Calculations on CaLa2Ag3Au3 (P-62m) with HSE06 yield a heat of formation of -0.53 eV per atom.
Calculations on a two-dimensional structure of ScGeTe$_{4}$ (Cmc2$_{1}$) (number of layers: 1) with LDA (remark: doubtful: it includes the strain energy of another functional's geometry) yield a heat of formation of -0.41 eV per atom.
Calculations on YPt$_{2}$Si (Pnma) with HSE06 (remark: doubtful: it includes the strain energy of another functional's geometry) yield a heat of formation of -1.35 eV per atom.
With vdW-DF2, we obtain for ordered Sn$_{0.75}$Si$_{0.25}$AsS (P1) (remark: doubtful: it relaxed to a cell whose proportions differ from the given one's by over 8%) a heat of formation of -0.22 eV per atom.
With PBEsol, we obtain for CaZn$_{2}$GaAl (Imm2) a heat of formation of -0.34 eV per atom.
Calculations on TaNb$_{2}$Mo$_{2}$Si$_{10}$ (Fmmm) with PBEsol yield a heat of formation of -0.56 eV per atom.
Calculations on Y6Zn3Si2Ge (C2/m) with LDA (remark: doubtful: it includes the strain energy of another functional's geometry) yield a heat of formation of -0.54 eV per atom.
Calculations on Hf$_{6}$FeSn$_{2}$ (P-62m) with PBEsol yield a heat of formation of -0.39 eV per atom.
With r²SCAN, we obtain for MgCd$_{3}$Zn$_{2}$S$_{6}$ (P31m) a heat of formation of -1.00 eV per atom.
With r²SCAN, we obtain for Mg$_{4}$Sc$_{5}$Ni (P4/mmm) a heat of formation of -0.13 eV per atom.
Calculations on Mg2Au3Ag3 (Immm) with r²SCAN yield a heat of formation of -0.27 eV per atom.
Calculations on In$_{3}$Ga$_{3}$PAs$_{5}$ (P1) with PBEsol yield a heat of formation of -0.24 eV per atom.
Calculations on ordered In$_{0.5}$Al$_{0.5}$As$_{0.625}$Sb$_{0.375}$ (Cm) with LAK (remark: doubtful: it includes the strain energy of another functional's geometry) yield a heat of formation of -0.37 eV per atom.
With PBEsol, we obtain for ScZrTiAl (P4/nmm) a heat of formation of -0.24 eV per atom.
Calculations on BaCoO$_{3}$ (barium cobaltate) (Cmcm) with HSE06 (remark: doubtful: it includes the strain energy of another functional's geometry) yield a heat of formation of -1.77 eV per atom.
With vdW-DF-C09, we obtain for Ta3WC3 (R3m) (remark: doubtful: it includes the strain energy of another functional's geometry) a heat of formation of -0.46 eV per atom.
With MS0, we obtain for CrP$_{4}$ (chromium tetraphosphide) (C2/c) a heat of formation of -0.24 eV per atom.
Calculations on Co$_{3}$PdNi$_{3}$ (I4mm) with r²SCAN yield a heat of formation of 0.03 eV per atom.
Calculations on CoPt3 (R-3m) with MACE-MPA-0 (machine-learned potential) yield a heat of formation of -0.05 eV per atom.
With r²SCAN, we obtain for CaLa$_{2}$Pt$_{2}$PdSn$_{3}$ (Amm2) a heat of formation of -1.05 eV per atom.
Calculations on Ga4Al2PSb3As2 (P1) with r²SCAN yield a heat of formation of -0.33 eV per atom.
Calculations on MgAgCl$_{3}$ (P-31m) with PBEsol yield a heat of formation of -1.32 eV per atom.
With r²SCAN, we obtain for Ta$_{2}$W (Cmcm) a heat of formation of -0.07 eV per atom.
Calculations on ordered Ta$_{0.5}$Nb$_{0.5}$W$_{0.5}$Mo$_{0.5}$ (F-43m) with rMS-RPBEl (remark: doubtful: it includes the strain energy of another functional's geometry) yield a heat of formation of -0.12 eV per atom.
With PBEsol, we obtain for LaMnO3 (R-3c) a heat of formation of -2.69 eV per atom. In the lab, LaMnO3 (Pnma) shows a formation enthalpy of -1425 kJ/mol (298.15 K, experimental standard enthalpy).
With PBEsol, we obtain for Ba$_{6}$O$_{5}$F (C2/m) a heat of formation of -2.65 eV per atom.
With HSE06, we obtain for BaMgAuGa$_{2}$ (Imm2) (remark: doubtful: it includes the strain energy of another functional's geometry) a heat of formation of -0.52 eV per atom.
Calculations on SnGe$_{2}$C$_{3}$Si$_{2}$ (P1) with PBEsol yield a heat of formation of 0.39 eV per atom.
Calculations on ordered Sn$_{0.5}$Si$_{0.25}$Ge$_{0.25}$SSe (P-1) with r2SCAN+rVV10 (remark: doubtful: it includes the strain energy of another functional's geometry) yield a heat of formation of -0.40 eV per atom.
With HSE06, we obtain for Ti$_{4}$PtZn (P4/mmm) (remark: doubtful: it includes the strain energy of another functional's geometry) a heat of formation of -0.48 eV per atom.
Calculations on PtNi$_{2}$Cu$_{3}$ (R-3m) with MACE-MPA-0 (machine-learned potential) yield a heat of formation of -0.04 eV per atom.
Calculations on Ba$_{3}$Li$_{2}$ZnCd$_{3}$Ga$_{6}$ (C2) with r²SCAN yield a heat of formation of -0.35 eV per atom.